Computed values

With PBEsol+D3(BJ), we obtain for a sheet of epsilon-InSe (P-6m2) (2 layers) a computed Eg (direct) of 1.017 eV. In the lab, InSe (P-6m2) shows an optical gap of 2.84 eV (film, 1 layer, 300 K, photoluminescence).
Calculations on an atomically thin sheet of alpha-SnO (#129) (2 layers) with PBE+rVV10L yield a computed Eg (direct) of 2.096 eV. Measurements on bulk SnO (P4/nmm) find a smallest direct gap of 2.27 eV.
Calculations on the (11-20) surface of In2AlP2As (P3m1) (10.4 Å film) with r2SCAN+D3(BJ) yield a computed Eg (direct) of 1.616 eV.
With r2SCAN, we obtain for the (010) surface of In3AlGaN2As3 (Cm) (5.8 Å film) a computed Eg (direct) of 0.827 eV.
Calculations on the (11-20) surface of wurtzite AgBr (#186) (4.4 Å film) with LDA yield a computed Eg (direct) of 2.030 eV. In the lab, bulk AgBr (phase not stated) shows a smallest direct gap of 4.44 eV (4.2 K, exciton peak plus binding energy, optical absorption).
Calculations on Pb2SSe (#31) with HSEsol yield a computed Eg (direct) of 0.560 eV. Experiment gives PbS0.5Se0.5 (alloy, Fm-3m) a band gap of 0.33 eV (300 K).
Calculations on SnBiSbTe4 (R3m) with revTPSS yield a computed Eg (direct) of 0.269 eV.
With HSE06@PBE, we obtain for a (110) surface slab of ZnSnSb2 (about 9 Å thick, with As for the outermost Sb) a computed Eg (direct) of 1.079 eV.